{"formula": "Co2 Cu1 (001) surface", "sg": "P2/m", "case": "18.5 Å slab", "xc": "EAM (force field)", "surface formation energy [J m-2]": 1.69}
{"formula": "Cd1 S4 Se1 Te1 Zn5", "sg": "Cm", "xc": "MACE-MPA-0+D3(BJ) (machine-learned potential)", "K0 [GPa]": 66}
{"formula": "InSb", "case": "(110) film, about 9 Å thick, with As for the outermost Sb", "xc": "HSE06@PBE", "theoretical energy band gap [eV]": 1.08}
{"formula": "NaCl-type GdSb (001) surface", "case": "15.3 Å slab", "xc": "GGA-PBE", "remark": "doubtful", "electronic DOS in a window of about ±0.2 eV centered on the Fermi energy [states/eV per atom]": 0.142, "spin polarisation near the Fermi level [%]": 6.05}
{"formula": "H1 Li4 N1", "case": "slab cut parallel to the (001) plane, about 10 Å thick, with silver in place of the outermost lithium", "xc": "PBE0@PBE", "theoretical energy band gap [eV]": 2.79}
{"formula": "C1 Fe2 Li2 S1", "sg": "P4mm", "case": "neutral point defect V_{Fe}, supercell of 24 atoms", "xc": "GGA-PBEsol", "remark": "doubtful", "electronic DOS in a window of about ±0.4 eV centered on the Fermi energy [states/eV per atom]": 0.524, "spin polarisation near the Fermi level [%]": -6.19}
{"formula": "In1 Sb1 Se1 Te2", "case": "neutral point defect V_{Te} (next to 3 Sb) in a sheet, supercell of 35 atoms", "xc": "HSE", "remark": "doubtful", "ionization potential (IP) [eV]": 4.81}
{"formula": "B20 CoSi", "sg": "P213", "case": "(001) surface, 13.2 Å film", "xc": "optB86b-vdW", "theoretical energy band gap [eV]": 0.00}
{"formula": "Al2 As3 Ga1 (100) surface", "sg": "I4̄m2", "case": "6.0 Å slab", "xc": "GGA-PBE", "ionization potential (IP) [eV]": 5.24}
{"formula": "chalcopyrite MgSiN₂ (110) surface", "case": "6.5 Å slab", "xc": "GGA-PBEsol", "surface formation energy [J m-2]": 2.21}
{"formula": "BCT-ZnO", "xc": "PET-MAD-S 1.6 (machine-learned potential)", "average volume per atom [Å³/atom]": 12.3, "expt.": "ZnO (P63mc): volume = 11.90 Å³/atom (298 K, diffraction)"}
{"formula": "C6 Pb1 Si5", "sg": "P3m1", "case": "point defect N_{C} (site 6 of 6), 4.17% N doping", "xc": "GGA-PBEsol", "cell parameter a [Å]": 3.149, "lattice constant c [Å]": 16.02, "doped-site bond distance d_avg, averaged over the 3 nearest neighbours [Å]": 1.813, "relative variation of the volume per atom [%]": 0.087}
{"formula": "CuPt-ordered InP₀.₅As₀.₅", "xc": "HSE", "theoretical Eg (direct) [eV]": 0.808}
{"formula": "gamma′-TiNi₃ (111) surface", "case": "4.1 Å slab", "xc": "r²SCAN", "WF [eV]": 4.73}
{"formula": "NaBiS2", "case": "(11-20) film, about 8 Å thick ({110} on the underlying cubic axes), with Sb for the outermost Bi", "xc": "GGA-PBE", "ionization potential (IP) [eV]": 4.78}
{"formula": "Pt4SeS7", "case": "sheet", "xc": "BLYP", "remark": "doubtful", "CBM depth below vacuum [eV]": 4.47}